| compound | space group | theory | result | observed |
|---|---|---|---|---|
| Pt2AuZn8 | #71 | r2SCAN | interband contribution to ε_2 at 0.5 eV 73; interband contribution to ε_2 at 0.75 eV 60; interband contribution to ε_2 at 1 eV 48; interband contribution to ε_2 at 1.25 eV 32; interband contribution to ε_2 at 1.5 eV 26; interband contribution to ε_2 at 2 eV 14 | - |
| TaV2P | Cmcm | r2SCAN | bare intraband plasma frequency ħω_p 3.52 eV; lowest bare plasma energy over all polarisations 3.41 eV; lowest volume plasmon energy E_p 22.00 eV; percentage of solar radiation absorbed by an opaque slab 42 %; VLT (10 nm film) 20 %; bandwidth of hyperbolic dispersion 0.00 eV | - |
| La8Sb3PTe4 | #166 | r2SCAN+rVV10 | density of states at the Fermi energy 0.44 per eV per atom | - |
| ZrVRh6 | #123 | r2SCAN | worst-axis resistivity scaling figure of merit ρ_0 × λ 11.5 ×10⁻¹⁶ Ω m² | - |
| CaYIrGe2 | #12 | r2SCAN | Ca 3d partial density of states at the Fermi level per eV per Ca atom 0.18; Y 4d partial density of states at the Fermi level per eV per Y atom 0.41; Ir 5d partial density of states at the Fermi level per eV per Ir atom 0.44; Ge 4s partial density of states at the Fermi level per eV per Ge atom 0.017; Ge 4p partial density of states at the Fermi level per eV per Ge atom 0.25 | - |
| Ta3PoI7 | P3m1 | r2SCAN+rVV10 | ΔE(VB1–VB2) 0.00 eV | - |
| C8H2O3Br2 | P-1 | r2SCAN+rVV10 | NN C–H separation 1.08 Å; NN C–O separation 1.20 Å; nearest-neighbour spacing d(C–C) 1.38 Å; NN C–Br separation 1.88 Å | - |
| CeCuOS | P4/nmm | r2SCAN | m_e* in the ab plane 0.86 m₀; electron m* (∥ c) 28 m₀ | - |
| LaCoGa3 | #107 | r2SCAN | density of states at the Fermi energy 0.32 per eV per atom | - |
| TbRu3B2 | #191 | r2SCAN | average volume per atom 13 Å^3/atom | volume = 13.12 Å³/atom (diffraction) |
| Cs6O2BrCl | R3 | r2SCAN+rVV10 | effective mass of holes in the a–b plane 2.2 m₀; c-axis hole effective mass 2.4 m₀ | - |
| ScFeRh4Al2 | #123 | r2SCAN | mean atoms-in-molecules (AIM) charge on Sc 1.58 e; mean atoms-in-molecules (AIM) charge on Fe 0.72 e; mean atoms-in-molecules (AIM) charge on Rh -1.48 e; mean atoms-in-molecules (AIM) charge on Al 1.81 e | - |
| KMnThSe4 | #11 | r2SCAN+rVV10 | net magnetic moment μ 0.0 μB/atom | - |
| C9H6IN | P21/c | r2SCAN+rVV10 | electric field gradient V_zz at N -8.73 ×10²¹ V/m²; asymmetry parameter of the electric field gradient at N 0.23; abs(C_Q) for N 4.31 MHz; highest ν_NQR(N) 3.48 MHz; electric field gradient V_zz at I 113 ×10²¹ V/m²; asymmetry parameter of the electric field gradient at I 0.10 | - |
| Sn4Bi2Sb | #166 | r2SCAN+rVV10 | bare intraband plasma frequency ħω_p 6.30 eV; lowest bare plasma energy over all polarisations 5.13 eV; lowest volume plasmon energy E_p 5.03 eV; plasmonic FOM (−Re ε/Im ε) at 633 nm 2.5; percentage of solar radiation absorbed by an opaque slab 12 %; VLT (10 nm film) 16 % | - |
| cubic perovskite CaCoH3 | - | r2SCAN | electron effective mass m* 2.20 m₀ | - |